DFT results

iron monoaluminide (FeAl) [Pm3̄m, #221] by r2SCAN+rVV10 -> spin moment of Fe 2.23 μB [expt.: ordered moment 0 μB (for Fe)]
Cu2CdSiS4 [Pmn21] by r2SCAN+D4 -> lattice constant a 7.579 Å, lattice constant b 6.411 Å, lattice constant c 6.216 Å [expt.: a = 7.609, b = 6.481, c = 6.249 Å (single crystal, 296 K, single-crystal XRD, on the paper's own axes)]
rock-salt strontia [Fm3̄m, #225] by PBE -> bulk modulus 85 GPa [expt.: bulk modulus 91 GPa (halite, 298 K, isothermal)]
BaPd(IO3)4 [P1] by r2SCAN -> cohesive energy 3.25 eV per atom
Mn2Al3Si3O11(OH)3 [P21/m] by r2SCAN+U -> isotropic shear modulus 84.0 GPa, isotropic Young's modulus 211 GPa, isotropic Poisson's ratio 0.255, elastic constant C11 230 GPa, elastic constant C12 93.4 GPa, elastic constant C13 85.3 GPa
Ni3V2O8 [Cmce] by r2SCAN+rVV10 -> lattice constant a 5.852 Å, lattice constant b 11.333 Å, lattice constant c 8.162 Å [expt.: a = 5.933, b = 11.385, c = 8.239 Å (diffraction, on the paper's own axes)]
CsTmZnTe₃ [Cmcm, #63], cell and ions relaxed in r2SCAN+rVV10 by DD-r2SCANH (remark: 4f levels left out) -> calculated least direct gap 2.58 eV
bixbyite In2O3 [Ia-3] by PET-MAD, Reuss's bound at 300 K, on a structure that the potential relaxed and DFT didn't -> bulk modulus 157 GPa [expt.: bulk modulus 194.24 GPa (cubic)]
monoclinic thallium gallium selenide by LDA -> lattice constant a 10.596 Å, lattice constant b 10.595 Å, lattice constant c 15.142 Å, cell angle β 98.88 degrees [expt.: a = 10.772, b = 10.771, c = 15.636 Å (monoclinic layered, literature crystal structure, on the paper's own axes)]
A15 Cr₃Ir by revPBE (remark: in its own antiferromagnetic order) -> net magnetic moment 0.00 μB per atom
tin hexaselenohypodiphosphate (Sn₂P₂Se₆) [P2₁/c, #14] by B3LYP (remark: it relaxed far from the starting structure) -> calculated band gap 2.80 eV [expt.: band gap 1.73 eV (single crystal)]
Ba₃Dy₂P₄S₁₆ [Pbcn, #60] by B3LYP (remark: 4f levels left out) -> calculated band gap 3.85 eV
sulvanite Cu3NbSe4 [P-43m], on the r2SCAN structure by B3LYP -> calculated least direct gap 3.13 eV [expt.: smallest direct gap 2.45 eV (powder, optical absorption)]
manganese distannide (MnSn₂) [I4/mcm, #140] by optB88-vdW (remark: in its own antiferromagnetic order) -> net magnetic moment 0.00 μB per atom
CdCl2-type nickel diiodide by revTPSS (remark: it relaxed far from the starting structure) -> volume 38.0 Å³ per atom
GdScS₃ [Pnma, #62] by PBE+D3 -> spin moment of Gd 6.89 μB
Ta₅Ge₃ [I4/mcm, #140] by PET-MAD (a learned potential that was trained on r2SCAN), at its own relaxed structure and not DFT's -> volume 16.5 Å³ per atom
A15 Mo₃Ga by PET-OMat (a learned potential that was trained on PBE), at its own relaxed structure and not DFT's -> formation energy -0.14 eV per atom [expt.: formation enthalpy -66.4 kJ/mol (powder, high-temperature direct synthesis calorimetry)]
Fe2BP3O12 [P63/m] by r2SCAN+D4 -> volume 11.4 Å³ per atom [expt.: volume 11.52 Å³/atom (293 K, diffraction)]
chromous chloride (CrCl₂) [Pnnm, #58] by MS2 -> spin moment of Cr 3.36 μB [expt.: ordered moment 3.86 μB (distorted rutile, for Cr)]
HgCl [I4/mmm] by LDA -> lattice constant a 4.287 Å, lattice constant c 10.853 Å [expt.: a = 4.482, c = 10.91 Å (β)]
hcp technetium by revPBE -> longitudinal speed of sound 6.44 km/s, transverse speed of sound 3.41 km/s, Debye temperature 464 K [expt.: longitudinal speed of sound 6220 m/s (hcp, polycrystal, 298 K), transverse speed of sound 3270 m/s, or 3.27 km/s (hcp, polycrystal, 298 K), Debye temperature 411 K (A3)]
jalpaite (Ag₃CuS₂) by BEEF-vdW -> formation energy -0.08 eV per atom
MnP-type chromium monoarsenide by RPBE -> formation energy -0.18 eV per atom
rhombohedral bismuth triselenide [R3̄m, #166] by rVV10 -> volume 30.1 Å³ per atom [expt.: volume 28.38 Å³/atom (diffraction)]
Ba₃Ho₂P₄S₁₆ [Pbcn, #60] by AM05 -> lattice constant a 19.122 Å, lattice constant b 10.291 Å, lattice constant c 12.588 Å [expt.: a = 19.088, b = 10.248, c = 12.565 Å (293 K, diffraction, on the paper's own axes)]
MgCu2-type CaAl₂ by revPBE+D3 -> bulk modulus 63 GPa [expt.: bulk modulus 47 GPa]
halite (table salt) by BLYP -> highest phonon at Γ with LO-TO splitting 238 cm⁻¹, LO phonon at Γ 238 cm⁻¹ [expt.: zone-centre LO phonon 264 cm⁻¹ (cubic)]
trizinc diarsenide (Zn₃As₂) [P4₂/nmc, #137] by PBE -> lattice constant a 8.442 Å, lattice constant c 11.886 Å [expt.: a = 8.33, c = 11.78 Å]
dimolybdenum nitride (Mo₂N) [I4₁/amd, #141] by LAK -> lattice constant a 4.305 Å, lattice constant c 7.964 Å [expt.: a = 4.204 Å (β, tetragonal)]
AlB2-type chromium diboride by PBE+D3 -> volume 7.5 Å³ per atom [expt.: volume 7.82 Å³/atom (diffraction)]
La₄FeSb₂Se₁₀ [Pbcm, #57] by HSEsol (remark: in its own antiferromagnetic order) -> net magnetic moment 0.00 μB per atom